Simulation summary

SnSi2 in Fm-3m was studied in PBEsol+SOC, where its calculated electronic band gap equals 0.00 eV.
TaWSSe3 in Pm was studied in r2SCAN+D3(BJ), where its calculated electronic band gap equals 0.00 eV.
Within GGA-PBE, Co9Mg5P7 in P-6 (remark: doubtful: the cell isn't fully relaxed) is found to have a calculated electronic band gap of 0.00 eV.
Within PBE+D3, ZnSiN2 in P3m1 (ε_biax = +2.4% in the (0001) plane) is found to have a calculated electronic band gap of 0.47 eV.
In5AlN6 in P31m was studied in r2SCAN meta-GGA, where its calculated electronic band gap equals 0.51 eV.
Hf2PbBaO6 in Pmm2 was studied in r2SCAN meta-GGA, where its calculated electronic band gap equals 4.07 eV.
Within HSE06 hybrid DFT, PtTi2Ba4O10 in Cmce (+3% uniaxial deformation along [010], cell otherwise fixed) is found to have a calculated electronic band gap of 3.67 eV.
Within RPBE, Ge2Bi2SeTe4 in Cm (remark: doubtful: the k-points may have missed a band edge, or a crossing of bands) is found to have a calculated electronic band gap of 0.30 eV.
AlGaO3 in Cm (ε_biax = +1% in the (001) plane) was studied in PBE+D3(BJ), where its calculated electronic band gap equals 3.12 eV. In experiments on AlGaO3 (alloy, R-3c), the band gap is 6.45 eV (film, XPS energy-loss onset).
Within PBE0@PBE, Na3TaNb2O9 in Amm2 is found to have a calculated electronic band gap of 4.66 eV.
Within HSE03, BaS in P63/mmc (B4-type starting model) is found to have a calculated electronic band gap of 3.24 eV. Experimentally, BaS (phase not stated) has a band gap of 3.81 eV (2 K, indirect, X-Γ).
2H-WTe2 (ε_biax = -4.5% in the (0001) plane) was studied in rev-vdW-DF2, where its calculated electronic band gap equals 0.54 eV. As measured, WTe2 (6-layer polytype, Pmn21) has a band gap of 0.03 eV (film, doped, 2 layers, 10 K, ARPES).
Within vdW-DF, NbTiCN in R3m is found to have a calculated electronic band gap of 0.00 eV.
Within PBE+D3, ordered In0.25Ga0.25Al0.5N in P-42m (ε_biax = +1% in the (001) plane) is found to have a calculated electronic band gap of 1.97 eV.
B2 NiAl in Pm-3m (-2% uniaxial strain along [110]) was studied in GGA-PBE, where its calculated electronic band gap equals 0.00 eV. Measurements on unstrained NiAl (CsCl structure, Pm-3m) find a band gap of 0 eV (metallic, no gap).
Within GGA-PBEsol, Fe3C2Ge in P63/mmc is found to have a calculated electronic band gap of 0.00 eV.
ordered In0.5Al0.5P in P-4m2 was studied in GW (G0W0@PBE), where its calculated electronic band gap equals 2.24 eV. In experiments on In0.5Al0.5P (alloy, F-43m), the smallest direct gap is 2.61 eV (film, 6e+17 carriers per cm³, p-type cladding layer in laser structure, photoreflectance).
Within GGA-PBEsol, ordered In0.5Ga0.5P0.75Sb0.25 in Amm2 (ε_biax = +2% in the (010) plane) is found to have a calculated electronic band gap of 0.00 eV.
Within HSE06 hybrid DFT, a sheet of ZrSSe is found to have a calculated electronic band gap of 1.32 eV.
GeSi2 in C2/m (ε_biax = -3% in the (001) plane) was studied in GFN1-xTB (tight binding) (remark: doubtful: the gap is so narrow that the bands may be crossed or inverted), where its calculated electronic band gap equals 0.06 eV.
wurtzite SiGe in P63mc (-4.5% uniaxial strain along [11-20], other dimensions held) was studied in HSE06 hybrid DFT, where its calculated electronic band gap equals 0.57 eV. When Si0.5Ge0.5 (alloy, amorphous) is measured, the optical gap is 1.43 eV (film, hydrogenated a-Si,Ge:H, about 50 at.% Ge, magnetron sputtered, Tauc plot).
CaWO4 in I41/a was studied in HSE06@PBE, where its calculated electronic band gap equals 5.84 eV.
SnBi in Cmce (-2.25% uniaxial strain along [010]) was studied in GGA-PBE, where its calculated electronic band gap equals 0.00 eV.
Within vdW-DF, Mg6CdZnO8 in C2/m (+1.5% uniaxial strain along [100]) is found to have a calculated electronic band gap of 2.47 eV.